Compound, Symmetry, measured, Theory, Result
Li2Cr3RuO8, "R3m, #160", -, r²SCAN, formation energy -2.12 eV per atom
Ni5SiO8, P-31m, -, r²SCAN+U, formation energy -1.47 eV per atom
HgBrCl, "P21/c, #14", HgBrCl (phase not stated): density 5.72 g/cm³, r²SCAN+rVV10, density 5.94 g/cm³; cohesive energy 1.86 eV/atom
PbBiInTe4, P3m1, -, r²SCAN+rVV10, computed excess of a free layer's least direct gap over its band gap 0.29 eV; depth of a free layer's highest filled level below the vacuum's 5.28 eV; step in the vacuum level across a free layer 0.82 eV; computed excess of a free layer's band gap over the crystal's -0.07 eV; net moment of a free layer 0 μB per nm²
NiAuF4, "P2/m, #10", -, r²SCAN+U, density 6.91 g/cm³; energy above competing phases 151 meV/atom
AcUC2H, Imma, -, PBE, volume 16.4 Å³ per atom
GaRuCl7, "P-1, #2", -, r²SCAN+rVV10, formation energy -1.02 eV per atom
α-MoCl5, C2/m, volume 25.90 Å³/atom (diffraction), r²SCAN+U+rVV10, volume 25.0 Å³ per atom
CaCuO2Br, Cmcm, -, r²SCAN, electronic permittivity by r2SCAN 4.40
rock-salt CsH, -, -, derived from G0W0 from HSE06, widening of HSE06's gap by G0W0 1.60 eV
LuRhO3, "Pnma, #62", "band gap 2.2 eV (perovskite, approximate)", HSE06, computed least direct gap 2.82 eV
LaThTaO6, "C2, #5", -, r²SCAN, computed least direct gap 4.55 eV
CaHfO3, R-3, -, PBE, computed band gap 5.00 eV
RbLaS2, "P-3m1, #164", -, r²SCAN, density 3.83 g/cm³; energy above competing phases 53 meV/atom; cohesive energy 4.78 eV/atom
EuZn, "Pm-3m, #221", -, r²SCAN, density 7.02 g/cm³; energy above competing phases -34 meV/atom; cohesive energy 2.12 eV/atom; states at Fermi level 0.72 per eV per atom
KLi6BiO6, "R-3m, #166", -, PBE, magnetic moment 0.00 μB per atom